HfW in P2<sub>1</sub>/m by DFT-HSE06 => calculated bandgap 0.0 eV
BaPb<sub>2</sub>V<sub>6</sub>O<sub>18</sub> in C2, +3% shear strain between [001] and [010] by DFT-PBEsol => minimum optical phonon frequency ω<sub>min</sub> at the Γ point (imaginary modes negative) 30.42 cm^-1
VRh in P4/mmm, on the lattice of VPt by WC => electronic DOS in a window of about ±0.2 eV centered on the Fermi energy 1.210 states/eV per atom, mean magnitude of the group velocity on the Fermi surface 4.336 10⁵ m/s, largest on-site spin moment 0.000 μB
Cu2ZnSiTe4 in I-4 by DFT-r2SCAN => ρ<sub>calc</sub> 5.708 g/cc, average nearest-neighbor distance 2.570 Å, unit cell dimension a 5.986 Å, lattice constant c 11.87 Å, average Cu-site bond length (4 nearest neighbors) 2.572 Å [experiment: Cu2ZnSiTe4 (tetragonal): density 5.795 g/cm³ (from X-ray cell)]
KLiSe in P4/nmm by PET-OMAD-S (machine-learned potential) => mean atomic volume 24 Å^3/atom [experiment: volume 24.62 Å³/atom (diffraction)]
rock-salt GaN, -3% biaxial strain in the (111) plane by DSH => calculated bandgap 2.7 eV [experiment: unstrained GaN (2H, P63mc): band gap 3.4 eV]
CaInSnH in P3m1 by rSCAN => electron effective mass m* 0.20 m₀
Mo<sub>3</sub>Ru<sub>2</sub>Cu in P4/mmm by PET-MAD-S 1.6 (machine-learned potential) => elastic constant C<sub>44</sub> 123.9 GPa, isotropic Poisson ratio (VRH) 0.334, longitudinal sound speed in the polycrystalline material 5.575 km/s, transverse sound velocity v<sub>t</sub> of the polycrystalline aggregate 2.785 km/s, θ<sub>D</sub>^el 383.0 K
Ti3GaC in Cmcm by DFT-HSE06 => electronic DOS in a window of about ±0.4 eV centered on the Fermi energy 0.456 states/eV per atom
CdI2-type HfS<sub>2</sub> by AK13 => calculated smallest direct gap 2.600 eV
K2TeS3 in Cc by mBEEF => directionally averaged hole effective mass (harmonic mean) 4.095 m₀
GeSi3 in I-42d, +3% uniaxial strain along [100] by GFN1-xTB (tight binding) (remark: without LO-TO splitting) => highest phonon wavenumber at q = 0 (without LO–TO splitting) 425 cm^-1 [experiment: Si0.75Ge0.25 (diamond-type random alloy, Fd-3m): highest zone-centre phonon 502 cm⁻¹ (film, 300 K, Raman scattering)]
TaAu<sub>6</sub>Al in P4/mmm, on the lattice of TaPt6Al by TM => electronic DOS in a window of about ±0.2 eV centered on the Fermi energy 0.507 states/eV per atom
HgCN<sub>2</sub> in P2<sub>1</sub>/c, +2.4% uniaxial strain along [001], other dimensions held by rVV10 (remark: without LO-TO splitting) => highest phonon wavenumber at q = 0 (without LO–TO splitting) 2024 cm^-1
Y<sub>2</sub>Fe<sub>4</sub>SiGe<sub>3</sub> in Amm2 by DFT-PBEsol => formation energy per atom -0.6 eV per atom
Rb<sub>2</sub>CaCl<sub>2</sub>I<sub>2</sub> in I4/mmm by SevenNet-0 (machine-learned potential) => formation energy per atom -2.0 eV per atom
paraelectric BaAl<sub>2</sub>O<sub>4</sub>, -1.5% uniaxial strain along [1-100] by DFT-r2SCAN => calculated bandgap 4.6 eV [experiment: unstrained BaAl2O4 (P63): band gap 5.8 eV (approximate)]
LiTlC in F-43m by WC (remark: without LO-TO splitting) => highest phonon wavenumber at q = 0 (without LO–TO splitting) 338 cm^-1
CrCo8 in I4/mmm by DFT-r2SCAN (remark: doubtful: the cell isn't fully relaxed) => formation energy per atom 0.1 eV per atom
AuCu<sub>3</sub>Hg<sub>4</sub> in P4/mmm by DFT-PBEsol => minimum optical phonon frequency ω<sub>min</sub> at the Γ point (imaginary modes negative) 24.46 cm^-1
monoclinic GeAs in C2/m by optB88-vdW => mean atomic volume 25 Å^3/atom
Nb<sub>2</sub>VWAl<sub>2</sub> in C2/m by rev-vdW-DF2 => electronic DOS in a window of about ±0.4 eV centered on the Fermi energy 0.784 states/eV per atom
Ca<sub>2</sub>Pd<sub>3</sub>As in R-3m by DFT-r2SCAN => electronic DOS in a window of about ±0.2 eV centered on the Fermi energy 0.422 states/eV per atom
YNiHgGe<sub>2</sub> in I-4m2 by DFT-HSE06 => calculated bandgap 0.0 eV
Mg<sub>2</sub>Pd<sub>2</sub>Al in Immm by DFT-HSE06 => calculated bandgap 0.0 eV
MgSc2In in P4/mmm by SG4 => compression modulus 63 GPa
SnGe<sub>2</sub>C in R3m, at 2 GPa by vdW-DF-cx => mean atomic volume 19 Å^3/atom
SrCaIr<sub>2</sub>Fe<sub>2</sub>Si<sub>4</sub> in C222 by PBEsol+DMFT => max. long-lived d moment (PM state) 0.430 μB, highest instantaneous on-site magnetic moment of the d electrons 1.734 μB, QP mass enhancement 1.360
SrIrZnGa in R3m by DFT-r2SCAN => electrical resistivity at 300 K 34 μΩ·cm
HfPtS<sub>4</sub> in P-3m1, +2% biaxial strain in the (0001) plane, other dimensions held by r²SCAN+D3(BJ) (remark: without LO-TO splitting) => highest phonon wavenumber at q = 0 (without LO–TO splitting) 331 cm^-1
LiCu<sub>3</sub> in Pm-3m, +2.4% shear strain between [110] and [001] by DFT-r2SCAN => minimum optical phonon frequency ω<sub>min</sub> at the Γ point (imaginary modes negative) 170.9 cm^-1
Fe<sub>2</sub>O<sub>5</sub> in C2/m by DFT-PBEsol (remark: not the ground state) => longitudinal sound speed in the polycrystalline material 5.996 km/s, transverse sound velocity v<sub>t</sub> of the polycrystalline aggregate 3.566 km/s, θ<sub>D</sub>^el 541.3 K